Calculated properties

1. InGaF6 (P-31c), neutral O interstitial, 48-atom cell, from the pure elements: DFT-r2SCAN ΔE_f 2.84 eV
2. Sr3SSe2 (Immm, #71): WC m_h* (harmonic average over directions) 0.420 m0
3. Si9C (I-4, #82), neutral H_i defect, supercell of 30 atoms: DFT-PBEsol calculated max. energy gap near E_F 0.643 eV, calculated energy gap between occupied and unoccupied states 0.000 eV
4. FrAgSnCl5F (P1, #1): DFT-r2SCAN ΔH_f -1.53 eV atom⁻¹
5. YbPdZn, (001) surface slab, thickness of about 8 Å, with substitution of the outermost Yb by La: DFT-HSE06 work function 2.61 eV
6. ordered NbTe1.5Se1.5 (Pm, #6): rev-vdW-DF2 average DOS within approximately ±0.4 eV of the Fermi level 0.484 states/eV per atom, ΔH_mix relative to NbTe3 (P21/m) and NbSe3 (P21/m) 11.62 meV per atom
7. K2SnBr4(100) slab (C2/m, #12), t_film = 18.6 Å: DFT-r2SCAN electron affinity χ 2.44 eV
8. tantalum metal (Fd-3m, #227): HISS atomic volume 18.5 A^3/atom [observed: Ta (P-421m): volume 18.34 Å³/atom (diffraction)]
9. CaAg2Zn9 (C2/m, #12), neutral V_Zn defect (site 2 of 3), supercell of 36 atoms: DFT-r2SCAN mean outward displacement of first-shell atoms from the defect site -0.069 angstrom, maximum displacement of a host atom from its unrelaxed position 0.200 angstrom
10. SrMoNiP2 (I-4m2), (100) surface, 3.9 Å film: DFT-r2SCAN magnetic moment 0.40 μB/atom
11. BaMg2Si2 (I4/mmm): DFT-r2SCAN average DOS within approximately ±0.4 eV of the Fermi level 0.235 states/eV per atom
12. Ni2GaS3 (Cc), (010) surface, 5.4 Å film: DFT-HSE06 work function 5.73 eV
13. HfTaSe3Te (P3m1), I substituting for Te, 1 in 4: MACE-MPA-0 (machine-learned potential) (remark: doubtful: it includes the strain energy of another functional's geometry) substitution energy E_sub -0.85 eV
14. PtNi2Cu3 (Cm, #8): HSE03 (remark: doubtful: a missing or small moment may come from starting with too little spin, or none) average DOS within approximately ±0.2 eV of the Fermi level 0.499 states/eV per atom
15. cubic potassium hexahydridosilicate, O_H defect, substituted fraction x = 1/24: DFT-r2SCAN (remark: doubtful: the moment doesn't fit the electron count, so bands are partly filled on this k-mesh) net spin magnetisation per cell 0.776 Bohr magnetons, largest local magnetic moment (spin contribution) 0.065 Bohr magnetons
16. Fe2Co3Pd3 (P3m1, #156): DFT-r2SCAN average DOS within approximately ±0.4 eV of the Fermi level 0.663 states/eV per atom, spin polarization near the Fermi level -56.13 %, largest local magnetic moment (spin contribution) 3.051 Bohr magnetons